Calculated properties

WMoSi₂C₄ (P3m1, trigonal)
functional: HISS
volume per atom: 11.2 Å3/atom

In2GaAlP4 (Cm)
functional: LDA
volume per atom: 22.3 Å3/atom

palladium platinum arsenide (PdPt₃As₈) (R3̄, rhombohedral)
functional: PET-OMAD-S (machine-learned potential)
volume per atom: 17.9 Å3/atom

lithium iodide (LiI) (P3̄m1, trigonal), +1% uniaxial strain parallel to [11̄00]
functional: vdW-DF2
volume per atom: 34.7 Å3/atom
measured: unstrained LiI (Fm-3m): volume = 27.00 Å³/atom (diffraction)

Mg-Y-Cu-Ga compound MgYCuGa (F4̄3m, cubic)
functional: BEEF-vdW
volume per atom: 19.6 Å3/atom

TiZr₂SSe₅ (Cm, monoclinic)
functional: HSE06+D3(BJ)
volume per atom: 22.3 Å3/atom

Na2HgSnCl6 (R3)
functional: PBEsol
volume per atom: 26.3 Å3/atom

scandium zinc aluminum oxide (ScZnAlO₄) (R3m, rhombohedral), -2.4% uniaxial strain parallel to [0001]
functional: r²SCAN
volume per atom: 10.7 Å3/atom

strontium calcium iridium germanide (SrCaIr₄Ge₄) (Cmmm, orthorhombic), biaxial ε∥ = +1.5%, (001) plane
functional: SCAN
volume per atom: 18.5 Å3/atom

lithium zirconium ruthenium arsenide (LiZrRuAs) (F4̄3m, cubic)
functional: vdW-DF-cx
volume per atom: 15.0 Å3/atom

Hf3ScTi4P4 (I4mm)
functional: r²SCAN
volume per atom: 16.1 Å3/atom

sodium indium gallium hydride (Na₂InGaH₄) (Amm2, orthorhombic), +0.8% uniaxial strain parallel to [001]
functional: r²SCAN
volume per atom: 16.2 Å3/atom

silver iridium sulfide (AgIrS₂) (R3m, rhombohedral)
functional: PET-OMat-S (machine-learned potential)
volume per atom: 18.0 Å3/atom

K2AcSbS4 (P2/m)
functional: PBEsol
volume per atom: 27.9 Å3/atom

Al3PAsSb (C2221), at 1.5 GPa
functional: r²SCAN
volume per atom: 23.5 Å3/atom

GeSb₃ (R3̄m, rhombohedral)
functional: optB88-vdW
volume per atom: 31.2 Å3/atom